## Li2ZnSnS4 (space group I-42m), +0.75% uniaxial strain along [100]
PBE results
energy relative to the unstrained cell: 0.122 meV/atom
uniaxial stress, positive in tension: 0.248 GPa

## Al (space group Fm-3m)
PBEsol results
volume: 16.2 Å³ per atom
experiment: volume 16.41 Å³/atom (diffraction)

## TlIn (space group Fd-3m)
r2SCAN+rVV10 results
remark: doubtful: it includes the strain energy of another functional's geometry
formation energy: 0.03 eV per atom

## Nb2Ru3Co3 (space group P-4m2), +1% [100] uniaxial strain
PBEsol results
density of states within about 0.2 eV of the Fermi level: 1.066 states/eV per atom
energy relative to the unstrained cell: 0.663 meV/atom
uniaxial stress, positive in tension: 2.007 GPa

## ordered WSe1.75Te0.25 (space group P3m1)
PBE+D3(BJ) results
volume: 20.4 Å³ per atom

## AlP (space group R-3m)
PBEsol results
volume: 21.2 Å³ per atom

## Sr4RhSbO8 (space group C2/m)
PBEsol results
volume: 14.1 Å³ per atom

## ordered CuSnAs0.25P0.75 (space group P-43m)
PBEsol results
remark: doubtful: it includes the strain energy of another functional's geometry
formation energy: 0.30 eV per atom

## Sr3Nb2S7 (space group C2/m)
r2SCAN results
remark: doubtful
density of states within about 0.4 eV of the Fermi level: 0.268 states/eV per atom

## NiIn2SnO6 (space group P-6m2)
PBEsol results
volume: 12.3 Å³ per atom

## Mg2Pb3S4Se (space group Imm2)
PBEsol results
volume: 23.2 Å³ per atom

## cadmoselite (CdSe)
PBE+D3 results
elastic constant C33: 78.42 GPa
elastic constant C44: 11.57 GPa
Poisson's ratio (Hill average): 0.378
longitudinal speed of sound in a polycrystal: 3.492 km/s
transverse speed of sound in a polycrystal: 1.548 km/s
elastic Debye temperature: 170.4 K
experiment: C33 83.6 GPa (hexagonal), C44 13.15 GPa (wurtzite, single crystal, 298 K, adiabatic), Poisson's ratio 0.38 (polycrystal, 295 K, from pulse-echo speeds of sound), longitudinal speed of sound 3.86 km/s (single crystal, 300 K, piezoelectrically active mode), transverse speed of sound 1540 m/s (hexagonal, class 6mm, piezoelectrically stiffened shear mode v4D), Debye temperature 181 K